CuNi40IrTe32 (copper nickel iridium telluride) in Pm, No. 6 was studied in r²SCAN (remark: the magnetic order is undecided), where its maximum local moment m_max equals 0.54 μB.
Within r²SCAN, Ti2Bi intermetallic in I4_1/acd, No. 142 is found to have a maximum local moment m_max of 1.21 μB, a saturation magnetisation μ_0M_s of 0.00 T and an abs((N_↑ − N_↓)/(N_↑ + N_↓)) at EF of 0.00 %.
Within r²SCAN, ScHfCuAl3 intermetallic in R3m, No. 160 (remark: the magnetic order is undecided) is found to have a maximum local moment m_max of 0.29 μB, a saturation magnetisation μ_0M_s of 0.11 T, an abs((N_↑ − N_↓)/(N_↑ + N_↓)) at EF of 17 % and an energy of the lowest non-ferromagnetic order relative to the ferromagnetic state of 2 meV per magnetic atom.
Co8OsO4(SO4)7 in Pm, No. 6 was studied in r²SCAN+U (remark: the magnetic order is undecided), where its maximum local moment m_max equals 2.62 μB, its saturation magnetisation μ_0M_s equals 0.21 T and its energy of the lowest non-ferromagnetic order relative to the ferromagnetic state equals -3.7 meV per magnetic atom.
MgNiP2S6 in P21 was studied in r²SCAN+rVV10, where its maximum local moment m_max equals 1.43 μB, its saturation magnetisation μ_0M_s equals 0.00 T and its energy of the lowest non-ferromagnetic order relative to the ferromagnetic state equals -2 meV per magnetic atom.
Fe10BeSi6 (iron beryllium silicide) in P-31m, No. 162 was studied in r²SCAN, where its maximum local moment m_max equals 2.01 μB, its saturation magnetisation μ_0M_s equals 1.11 T, its abs((N_↑ − N_↓)/(N_↑ + N_↓)) at EF equals 49 % and its energy of the lowest non-ferromagnetic order relative to the ferromagnetic state equals 62 meV per magnetic atom.
Within r²SCAN, CuV3O9 (copper vanadium oxide) in P-6c2, No. 188 (remark: the magnetic order is undecided) is found to have a maximum local moment m_max of 1.07 μB, a saturation magnetisation μ_0M_s of 0.11 T and an energy of the lowest non-ferromagnetic order relative to the ferromagnetic state of 0.0 meV per magnetic atom.
In the lab, VMoO5 (P4/n) shows an ordered moment of 0.41 μB (for V, 2 K, neutron powder diffraction). VMoO5 (vanadium molybdenum oxide) in P4/n, No. 85 was studied in r²SCAN+U, where its maximum local moment m_max equals 0.66 μB, its saturation magnetisation μ_0M_s equals 0.00 T and its energy of the lowest non-ferromagnetic order relative to the ferromagnetic state equals -12.9 meV per magnetic atom.
Within r²SCAN, Ti2Fe3Al intermetallic in P6_3/mmc, No. 194 is found to have a maximum local moment m_max of 2.18 μB, a saturation magnetisation μ_0M_s of 0.51 T and an abs((N_↑ − N_↓)/(N_↑ + N_↓)) at EF of 24 %.
Co47BeSi23B in Pm, No. 6 was studied in r²SCAN (remark: the magnetic order is undecided), where its maximum local moment m_max equals 1.18 μB, its saturation magnetisation μ_0M_s equals 0.55 T, its abs((N_↑ − N_↓)/(N_↑ + N_↓)) at EF equals 27 % and its energy of the lowest non-ferromagnetic order relative to the ferromagnetic state equals 3 meV per magnetic atom.
Within r²SCAN, MnFeOsIr2 intermetallic in I4mm, No. 107 is found to have a maximum local moment m_max of 3.52 μB, a saturation magnetisation μ_0M_s of 0.00 T, an abs((N_↑ − N_↓)/(N_↑ + N_↓)) at EF of 0.00 % and an energy of the lowest non-ferromagnetic order relative to the ferromagnetic state of -220 meV per magnetic atom.
MnV2O7 (manganese vanadium oxide) in Cc, No. 9 was studied in r²SCAN+U (remark: the magnetic order is undecided), where its maximum local moment m_max equals 2.49 μB, its saturation magnetisation μ_0M_s equals 0.00 T and its energy of the lowest non-ferromagnetic order relative to the ferromagnetic state equals -7 meV per magnetic atom.
RhV4S8 (rhodium vanadium sulfide) in P-1, No. 2 was studied in r²SCAN, where its maximum local moment m_max equals 1.41 μB, its saturation magnetisation μ_0M_s equals 0.00 T and its energy of the lowest non-ferromagnetic order relative to the ferromagnetic state equals -18 meV per magnetic atom.
Within r²SCAN, Pd2AlO6 in P2/m is found to have a maximum local moment m_max of 0.18 μB, a saturation magnetisation μ_0M_s of 0.12 T, an abs((N_↑ − N_↓)/(N_↑ + N_↓)) at EF of 62 % and an energy of the lowest non-ferromagnetic order relative to the ferromagnetic state of 5 meV per magnetic atom.
In the lab, Mn2As (phase not stated) shows an ordered moment of 3.5 μB (powder, for Mn, 298 K, Mn(II) site, neutron diffraction). Mn2As in P-43m was studied in r²SCAN, where its maximum local moment m_max equals 4.03 μB, its saturation magnetisation μ_0M_s equals 0.22 T and its abs((N_↑ − N_↓)/(N_↑ + N_↓)) at EF equals 51 %.
RbGd2AlTa2O10 in P21/c was studied in r²SCAN+rVV10, where its maximum local moment m_max equals 6.86 μB, its saturation magnetisation μ_0M_s equals 0.00 T and its energy of the lowest non-ferromagnetic order relative to the ferromagnetic state equals -2 meV per magnetic atom.
Within r²SCAN, CsTi2As2O in Pmmn, No. 59 (remark: the magnetic order is undecided) is found to have a maximum local moment m_max of 0.31 μB, a saturation magnetisation μ_0M_s of 0.07 T, an abs((N_↑ − N_↓)/(N_↑ + N_↓)) at EF of 100 % and an energy of the lowest non-ferromagnetic order relative to the ferromagnetic state of 1 meV per magnetic atom.
Sc4MgRu6As6 (scandium magnesium ruthenium arsenide) in Im-3m, No. 229 was studied in r²SCAN (remark: the magnetic order is undecided), where its maximum local moment m_max equals 0.17 μB, its saturation magnetisation μ_0M_s equals 0.04 T, its abs((N_↑ − N_↓)/(N_↑ + N_↓)) at EF equals 20 % and its energy of the lowest non-ferromagnetic order relative to the ferromagnetic state equals 2 meV per magnetic atom.
Within r²SCAN+U, Ni17Ga6O26 in P1 is found to have a maximum local moment m_max of 1.69 μB, a saturation magnetisation μ_0M_s of 0.15 T and an energy of the lowest non-ferromagnetic order relative to the ferromagnetic state of -62 meV per magnetic atom.
Measurements on FeB (Pnma) find an ordered moment of 1.1 μB (for Fe, 4 K, magnetisation) and a saturation moment per atom of 0.56 μB (extrapolated to 0 K). Within r²SCAN, FeB in R-3m is found to have a maximum local moment m_max of 2.47 μB, a saturation magnetisation μ_0M_s of 0.00 T, an abs((N_↑ − N_↓)/(N_↑ + N_↓)) at EF of 0.00 % and an energy of the lowest non-ferromagnetic order relative to the ferromagnetic state of -70 meV per magnetic atom.
NiFe2AsTe2 in Pm, No. 6 was studied in r²SCAN, where its maximum local moment m_max equals 2.90 μB, its saturation magnetisation μ_0M_s equals 0.06 T, its abs((N_↑ − N_↓)/(N_↑ + N_↓)) at EF equals 17 % and its energy of the lowest non-ferromagnetic order relative to the ferromagnetic state equals -60 meV per magnetic atom.
Within r²SCAN, Ta3CrC4 in R-3m (remark: the magnetic order is undecided) is found to have a maximum local moment m_max of 2.18 μB, a saturation magnetisation μ_0M_s of 0.32 T, an abs((N_↑ − N_↓)/(N_↑ + N_↓)) at EF of 10 % and an energy of the lowest non-ferromagnetic order relative to the ferromagnetic state of 4 meV per magnetic atom.
Within r²SCAN, CoRhSi (cobalt rhodium silicide) in Pnma, No. 62 is found to have a maximum local moment m_max of 1.15 μB, a saturation magnetisation μ_0M_s of 0.45 T, an abs((N_↑ − N_↓)/(N_↑ + N_↓)) at EF of 62 % and an energy of the lowest non-ferromagnetic order relative to the ferromagnetic state of 16 meV per magnetic atom.
BaNi3CoO8 in R-3m was studied in r²SCAN+U (remark: the magnetic order is undecided), where its maximum local moment m_max equals 0.53 μB, its saturation magnetisation μ_0M_s equals 0.07 T, its abs((N_↑ − N_↓)/(N_↑ + N_↓)) at EF equals 100 % and its energy of the lowest non-ferromagnetic order relative to the ferromagnetic state equals 0.8 meV per magnetic atom.